Computed values

HfPd2 (P6/mmm)
functional: N12
atomic volume: 16.6 Å^3/atom

Ru2AlGa (P4/mmm)
functional: PBEsol
atomic volume: 13.3 Å^3/atom

SrIrO6I (P312)
functional: HSE06
atomic volume: 14.1 Å^3/atom

C15 LaMg2 (Fd-3m)
functional: SevenNet-0 (machine-learned potential)
atomic volume: 28.2 Å^3/atom
measured: volume = 28.49 Å³/atom (295 K, diffraction)

Pd2Cd5Au (Cmmm)
functional: HSE06
atomic volume: 18.4 Å^3/atom

TiZnGa2 (C2/m)
functional: HSE06
atomic volume: 15.0 Å^3/atom

Ti4GaB2S (P-6m2)
functional: PBEsol
atomic volume: 13.6 Å^3/atom

NaY2AgSe4 (P2/m), pressure: 1 GPa
functional: PBEsol
atomic volume: 23.4 Å^3/atom

Ti4AlSiN2 (P-6m2)
functional: PET-MAD-S 1.6 (machine-learned potential)
atomic volume: 12.8 Å^3/atom

Rh2Ni2Mg3In (Fmmm), under biaxial strain of -1.5% in the (100) plane
functional: r²SCAN
atomic volume: 14.4 Å^3/atom

ordered ZrSe0.5S0.5 (Imma)
functional: GFN1-xTB (tight binding)
remark: doubtful: it relaxed to a cell whose proportions differ from the given one's by over 8%
atomic volume: 21.2 Å^3/atom

TaNbGe2Si2 (C2/m)
functional: MACE-MPA-0 (machine-learned potential)
atomic volume: 15.6 Å^3/atom

Li2ZnSnSeTe3 (Cm)
functional: HISS
atomic volume: 29.0 Å^3/atom

SnBr2I2 (C2/c), at 4.5 GPa
functional: SevenNet-0+D3(BJ) (machine-learned potential)
atomic volume: 31.8 Å^3/atom

half-Heusler NbIrGe, ε_[111] = -1.5%, uniaxial
functional: PBEsol
atomic volume: 17.5 Å^3/atom
measured: unstrained NbIrGe (Pnma): volume = 15.52 Å³/atom (diffraction)

BaSc2ZnSe5 (I4/mcm)
functional: PET-MAD-S 1.6 (machine-learned potential)
atomic volume: 23.2 Å^3/atom

LiScS2 (I4_1/amd)
functional: PBEsol
atomic volume: 17.2 Å^3/atom

GaIn2BAs4 (P3m1)
functional: r²SCAN-L
atomic volume: 23.5 Å^3/atom

SrTa2O6 (strontium metatantalate) (C2/m)
functional: r²SCAN+rVV10
atomic volume: 14.5 Å^3/atom
measured: SrTa2O6 (Pnma): volume = 13.12 Å³/atom (diffraction)

CaPd2 (Imma)
functional: PBEsol
atomic volume: 19.6 Å^3/atom

MgMn2O8 (P-3m1)
functional: optB88-vdW
atomic volume: 13.3 Å^3/atom

TiZr5N6 (P4/mmm)
functional: HSE03+SOC
atomic volume: 11.5 Å^3/atom

ordered HfGe0.25Sn0.75 (P-43m)
functional: PBEsol
atomic volume: 32.0 Å^3/atom

HfSn2S5Se (P3m1)
functional: LDA
atomic volume: 21.8 Å^3/atom